orthorhombic TiNbMo5 (space group Fmm2) (uniaxial strain ε = -0.5% along [010]) was studied in DFT (r2SCAN), where its mean density of states in a window of roughly ±0.2 eV centred on EF equals 0.800 states/eV per atom, its energy relative to the unstrained structure equals 0.322 meV per atom and its applied uniaxial stress (σ > 0 for tension) equals -1.184 GPa.
tetragonal CoPd4Ni2Cu (space group P4mm) (+1% biaxial strain parallel to (001)) was studied in DFT (r2SCAN), where its volume equals 13 Å³ per atom.
Within DFT (PBEsol), trigonal V2Ta4C3N3 (space group P3m1) (cell parameters taken from V2W4C3N3) is found to have a mean density of states in a window of roughly ±0.4 eV centred on EF of 0.542 states/eV per atom, a shear modulus (VRH average) of 219.0 GPa, a Hill Young's modulus EH of 556.2 GPa, an elastic stiffness coefficient c11 of 688.0 GPa, an elastic stiffness coefficient c12 of 280.4 GPa and an elastic stiffness coefficient c13 of 195.0 GPa.
As measured, unstrained TaS2 (Fmm2) has a volume of 35.06 Å³/atom (diffraction). 4Hb-TaS2 (space group P63/mmc) (+1.5% biaxial strain parallel to (0001)) was studied in vdW-DF3-opt1, where its volume equals 19 Å³ per atom.
orthorhombic FeMo4CoAl6 (space group Amm2) was studied in hybrid DFT (HSE06), where its volume equals 14 Å³ per atom.
tetragonal Ni5LiP (space group P4/mmm) (uniaxial strain ε = +3% along [110]) was studied in hybrid DFT (HSE06) (remark: doubtful: the cells may be in different spin or electronic states, so their differences needn't come from the stated change), where its mean density of states in a window of roughly ±0.2 eV centred on EF equals 0.309 states/eV per atom, its spin polarisation of the electronic states near the Fermi level equals -19.89 %, its maximum spin magnetic moment on a single atom equals 0.922 μ_B, its energy relative to the unstrained structure equals -3.426 meV per atom and its applied uniaxial stress (σ > 0 for tension) equals 5.290 GPa.
tetragonal VNi (space group P4/mmm) (+1% strain along [001], no Poisson relaxation) was studied in rSCAN, where its theoretical E_gap equals 0.0 eV.
Within DFT-LDA, rhombohedral ZnMoF6 (space group R-3) is found to have a magnetization M of 0.2 μ_B/atom.
rhombohedral K2NaYCl6 (space group R-3) ((0001) plane strained biaxially by +3%, remaining dimensions unchanged) was studied in LDA (VWN), where its theoretical E_gap equals 4.8 eV.
Within DFT (PBEsol), monoclinic Pd4Ag5 (space group C2/m) (-0.75% biaxial strain parallel to (001)) is found to have a volume of 16 Å³ per atom.
Within AM05, CsMg4PAs2 (space group P4/mmm) is found to have a bulk modulus K of 29 GPa.
Al3PAs2 (space group I-4m2) was studied in hybrid DFT (HSE06), where its heat of formation equals -0.7 eV per atom.
monoclinic VIrSe4 (space group C2/m) was studied in rev-vdW-DF2, where its theoretical E_gap equals 0.0 eV.
post-aragonite CaCO3 (space group Pmmn) (at 4 GPa) was studied in DFT-LDA (remark: doubtful), where its orientationally averaged effective hole mass (harmonic average) equals 1.329 m_e.
Within DFT (PBEsol), trigonal InGaWO6 (space group P-31c) (uniaxial strain ε = -1% along [0001]) is found to have an energy relative to the unstrained structure of 0.615 meV per atom and an applied uniaxial stress (σ > 0 for tension) of -1.479 GPa.
Within DFT (PBEsol), trigonal Cs2LiRhF6 (space group P-3m1) (uniaxial strain ε = -2% along [11-20]) is found to have an energy relative to the unstrained structure of 0.815 meV per atom and an applied uniaxial stress (σ > 0 for tension) of -0.775 GPa.
Within SevenNet-l3i5 (machine-learned potential), triclinic Fe4Co6Pd5Pt (space group P-1) is found to have a heat of formation of 0.1 eV per atom.
cubic AgBC4N4 (space group P-43m) (1.5 GPa) was studied in B1WC, where its theoretical minimum direct energy gap equals 5.868 eV.
MgZn4STe4 (space group I-4m2) was studied in DFT-LDA, where its electron band mass equals 0.10 m_e.
Within PBEsol+SOC, Mg2Sc2Co (space group I4/mmm) (remark: doubtful: the k-mesh, or the interpolation on it, may be too coarse) is found to have a maximum spin magnetic moment on a single atom of 0.650 μ_B.
Within PET-OMat-S (machine-learned potential), tetragonal Ba4Mg4AlGa3 (space group I4mm) (uniaxial strain ε = +1.5% along [110]) is found to have a volume of 32 Å³ per atom.
Cd3BaO4 (space group Cmmm) was studied in DFT (r2SCAN), where its heat of formation equals -1.6 eV per atom.
When Ta3Au (A15, Pm-3n) at ambient pressure is measured, the band gap is 0 eV (a metal, no gap). Within hybrid DFT (HSE06), orthorhombic Ta3Au (space group Cmmm) (8 GPa) is found to have a theoretical E_gap of 0.0 eV.
tetragonal Au3Ag4 (space group I4/mmm) was studied in r2SCAN+D3(BJ)-ATM+SOC, where its theoretical E_gap equals 0.0 eV.
orthorhombic ZrCoGa2 (space group Cmcm) was studied in DFT (r2SCAN), where its bulk modulus K equals 149 GPa.
Within DFT (PBEsol), Y6Al3O2 (space group I4/mmm) is found to have a mean density of states in a window of roughly ±0.4 eV centred on EF of 0.567 states/eV per atom, a shear modulus (VRH average) of 28.15 GPa, a Hill Young's modulus EH of 74.53 GPa, an elastic stiffness coefficient c11 of 119.3 GPa, an elastic stiffness coefficient c12 of 56.46 GPa and an elastic stiffness coefficient c13 of 46.93 GPa.
Within hybrid DFT (HSE06), monoclinic BaLaFeSbO6 (space group Cm) is found to have a maximum spin magnetic moment on a single atom of 3.670 μ_B.
Within DFT (PBEsol), monoclinic PbN3Br (space group P21/m) is found to have a bulk modulus K of 45 GPa.
TaSe2 (space group R-3m) was studied in SevenNet-l3i5 (machine-learned potential) (remark: doubtful: it includes the strain energy of another functional's geometry), where its heat of formation equals -0.8 eV per atom.
trigonal BaNiBiO6 (space group P312) (cell parameters taken from BaPtBiO6) was studied in DFT (PBEsol) (remark: doubtful: the average over energy may be far from the value at the Fermi level itself, and can even change the other way), where its mean density of states in a window of roughly ±0.2 eV centred on EF equals 0.942 states/eV per atom.
Within hybrid DFT (HSE06), K4Au2PBi (space group Amm2) (+1% uniaxial strain along [100]) is found to have a volume of 33 Å³ per atom.
tetragonal Fe6GaCd (space group P4/mmm) (cell parameters taken from Fe6GaIn) was studied in LAK, where its magnetization M equals 2.0 μ_B/atom.